Calculated properties

CGe2Sn (R3m) by DFT-LDA (remark: without LO-TO splitting) -> highest optical phonon frequency at Γ 612 1/cm
CdMg2Te3 (Cmc21) by PET-MAD-S 1.6+D3(BJ) (machine-learned potential) (remark: without LO-TO splitting) -> highest optical phonon frequency at Γ 274 1/cm
ClK3O4 (I4/mmm) by r²SCAN (remark: without LO-TO splitting) -> highest optical phonon frequency at Γ 1221 1/cm
lutetium monosilicide (Cmcm), constrained to the HfSi lattice by MACE-MPA-0 (machine-learned potential) (remark: without LO-TO splitting) -> highest optical phonon frequency at Γ 432 1/cm
Ba3S6Y2 (I4/mmm) by PET-OMat-S (machine-learned potential) (remark: without LO-TO splitting) -> highest optical phonon frequency at Γ 360 1/cm
CrB-type niobium monoboride, +1.5% shear deformation between [001] and [010] by GGA-PBEsol (remark: without LO-TO splitting) -> highest optical phonon frequency at Γ 623 1/cm
lithium hydrogen fluoride (R-3m) by GGA-PBEsol (remark: doubtful: two programs disagree under PBEsol; without LO-TO splitting) -> highest optical phonon frequency at Γ 1703 1/cm
LiLu2NbO6 (R3) by MACE-MPA-0 (machine-learned potential) (remark: without LO-TO splitting) -> highest optical phonon frequency at Γ 700 1/cm
rock-salt InN (Fm-3m), -2.4% biaxial strain in the (110) plane by SOGGA (remark: without LO-TO splitting) -> highest optical phonon frequency at Γ 371 1/cm [measured: InN (F-43m): highest zone-centre phonon 457 cm⁻¹ (film, Raman scattering)]
C15 Cr2Zr by GGA-PBEsol (remark: without LO-TO splitting) -> highest optical phonon frequency at Γ 348 1/cm
PtSSe (C2/m), (100) biaxial strain, ε = +2.4% by PET-OMat-S+D3(BJ) (machine-learned potential) (remark: without LO-TO splitting) -> highest optical phonon frequency at Γ 316 1/cm
K2SbO3F (I4mm) by GGA-PBEsol (remark: without LO-TO splitting) -> highest optical phonon frequency at Γ 686 1/cm
SrHfO3 (Imma), on the lattice of SrPtO3 by PET-OMat-S (machine-learned potential) (remark: without LO-TO splitting) -> highest optical phonon frequency at Γ 868 1/cm
8H-carborundum (P63mc), P = 2.5 GPa by r²SCAN (remark: without LO-TO splitting) -> highest optical phonon frequency at Γ 975 1/cm [measured: SiC (3C (zinc blende), F-43m) at ambient pressure: highest zone-centre phonon 797.5 cm⁻¹ (292 K, FTIR reflectance)]
Pb2Si3Sn5 (R3m) by r²SCAN (remark: without LO-TO splitting) -> highest optical phonon frequency at Γ 406 1/cm
CaCdCl2H2O2 (P3m1) by GGA-PBEsol (remark: without LO-TO splitting) -> highest optical phonon frequency at Γ 3598 1/cm
cuprous hexafluoroantimonate (R-3) by r²SCAN (remark: without LO-TO splitting) -> highest optical phonon frequency at Γ 540 1/cm
MgHg4STe4 (Imm2), -3% uniaxial strain along [001] by GGA-PBEsol (remark: without LO-TO splitting) -> highest optical phonon frequency at Γ 319 1/cm
PbTa2 (I4/mmm), (110) biaxial strain, ε = -3.6% by GGA-PBEsol (remark: without LO-TO splitting) -> highest optical phonon frequency at Γ 187 1/cm
Pt3RhZn4 (P4/mmm), +1.5% shear deformation between [100] and [001] by GGA-PBEsol (remark: without LO-TO splitting) -> highest optical phonon frequency at Γ 238 1/cm
AlHfIr2Y (I-4m2), constrained to the YTiIr2Al lattice by MACE-MPA-0 (machine-learned potential) (remark: without LO-TO splitting) -> highest optical phonon frequency at Γ 348 1/cm
xenon(II) fluoride (I4/mmm), P = 4 GPa by rVV10 (remark: without LO-TO splitting) -> highest optical phonon frequency at Γ 463 1/cm
KNaSSe (P3m1) by PET-MAD-S 1.6 (machine-learned potential) (remark: without LO-TO splitting) -> highest optical phonon frequency at Γ 333 1/cm
CdMgSe7Zn5 (Cm) by MACE-MPA-0 (machine-learned potential) (remark: without LO-TO splitting) -> highest optical phonon frequency at Γ 283 1/cm